Computed values

Within Boltzmann equation in r²SCAN, CsLaSe2 [R-3m] is found to have a proportion of κL due to wave-like phonon tunnelling at room temperature (Boltzmann equation, r2SCAN) of 2.86 %, a lattice thermal conductivity anisotropy ratio κ_max/κ_min at room temperature (BTE, r2SCAN) of 1.67, a smallest principal value of the lattice thermal conductivity tensor at room temperature from the Boltzmann transport equation with r²SCAN of 1.42 W/(m·K), a mean phonon Γ/ω (r2SCAN, 300 K) of 2.1 % and an isotropic average of the lattice thermal conductivity at room temperature at the r2SCAN level of 2.06 W/(m·K).
Within r²SCAN+U, AuVO4 [P-1] is found to have a formation enthalpy of -1.37 eV atom⁻¹.
The (011) surface of GaVO4 [Cmcm] was studied in DFT-r2SCAN, where its γ_surf equals 0.60 J m⁻².
Within r²SCAN+rVV10, La3P2S [Immm] is found to have a net magnetic moment μ of 0.00 μB/atom.
The (111) surface of Ba2Cu2O3 [C2/m] was studied in DFT-r2SCAN, where its γ_surf equals 0.39 J m⁻².
HfTa3C4 [Cmmm] (wavelength: 633, thickness: 10) was studied in PBEsol, for the best-conducting or the mean polarisation (remark: above a zero of ε1 at 2.31 eV that is too damped to count), where its first plasmon energy Ep (best-conducting or mean polarisation) equals 22.49 eV.
Within DFT-r2SCAN, Li4TeO5 [P-1] is found to have a crystallographic density Dx of 4.29 g/cm^3, a formation energy with respect to competing phases of -45 meV atom⁻¹ and an energy of cohesion of 4.19 eV atom⁻¹.
BaCdSbF [P4/nmm] was studied in r²SCAN+rVV10, where its net magnetic moment μ equals 0.00 μB/atom.
LuBi3O6 [R-3] was studied in G0W0 from r²SCAN, where its hole complexity factor (G0W0) equals 2.6, its G0W0 hole effective mass along the lightest direction equals 4.51 m_e, its mh* (G0W0, heaviest direction) equals 10.96 m_e, its assured hole complexity factor (G0W0) equals 2.0 and its assured hole DOS mass mdh from single-shot GW equals 6.84 m_e.
A (111) slab of Cu2Te3 [C2/m] was studied in r²SCAN+rVV10, where its γ_surf equals 0.38 J m⁻².
ZrTi2N [P6_3/mmc] was studied in DFT-r2SCAN, where its rms electron velocity at the Fermi level equals 2.49 10⁵ m/s, its plasma frequency ωp along a equals 3.90 eV, its b-axis plasma frequency equals 3.90 eV and its c-axis plasma energy ħω_p equals 2.17 eV.
Sr3PtZn3 [C2/m] was studied in DFT-r2SCAN, where its second-highest principal plasma energy divided by the highest equals 0.89, its solar-weighted absorptance of a planar surface equals 38 %, its luminous transmittance in daylight (200 nm film) equals 0.00 %, its quasi-static Q_LSPR (−ε1/ε2) at 555 nm equals 0.44, its power reflection coefficient at 555 nm equals 52 % and its variation of reflectance R with polarisation at 555 nm equals 14 points.
Bi2CuO4 [P4/ncc] was studied in r²SCAN+rVV10, where its volume per atom equals 14.7 Å3/atom. Experiment gives Bi2CuO4 (P4/ncc) a volume of 14.96 Å³/atom (2 K, diffraction).
BaCaSi [Pnma] was studied in DFT-HSE06, where its calculated Eg (direct) equals 0.66 eV, its crystallographic density Dx equals 3.43 g/cm^3 and its formation energy with respect to competing phases equals -42 meV atom⁻¹.
SrMgAg2 [Pnma] was studied in DFT-r2SCAN, where its crystallographic density Dx equals 5.34 g/cm^3, its formation energy with respect to competing phases equals 34 meV atom⁻¹, its energy of cohesion equals 2.53 eV atom⁻¹ and its density of states at the Fermi energy equals 0.43 per eV per atom.
Within DFT-r2SCAN, YPt2 [Fd-3m] is found to have a net magnetic moment μ of 0.00 μB/atom.
Within DFT-r2SCAN, Li4Ti5O12 [C2/c] is found to have a largest principal value of the r2SCAN BTE lattice thermal conductivity tensor at room temperature of 2.53 W/(m·K).
Within DFT-r2SCAN, orthorhombic ZnSiN2 [Pna21] is found to have a static k value of 9.3.
Within DFT-r2SCAN, LiBa3N [P63/mmc] is found to have a volume per atom of 41.1 Å3/atom.
Within DFT-HSE06, thortveitite-type Mg2As2O7 is found to have a calculated Eg (direct) of 5.52 eV.
IrAg7 [Fm-3m] was studied in DFT-r2SCAN, where its K0 equals 127 GPa.
Within DD-RSH-CAM with spin-orbit coupling, BaNb2O6 [Pmma] is found to have a calculated band-gap energy of 4.21 eV. In the lab, BaNb2O6 (C2221) shows a band gap of 3.84 eV (powder, diffuse reflectance).
Within phonons at Γ and the response to a field (r²SCAN), Zn2Si2AsP3 [C2] is found to have an εs (AMSET input) of 11.6 and an effective polar phonon energy of 46 meV.
Sr5CaO6 [C2/m] was studied in Boltzmann equation in the hybrid HSE06, where its HSE06 Boltzmann-transport lattice thermal conductivity anisotropy (highest/lowest direction) at room temperature equals 1.25, its smallest principal value of the HSE06 BTE lattice thermal conductivity tensor at room temperature equals 5.26 W/(m·K), its mode-averaged phonon linewidth normalized by frequency at room temperature with the HSE06 hybrid functional equals 3.2 % and its κl,avg (HSE06, T = 300 K) equals 5.78 W/(m·K).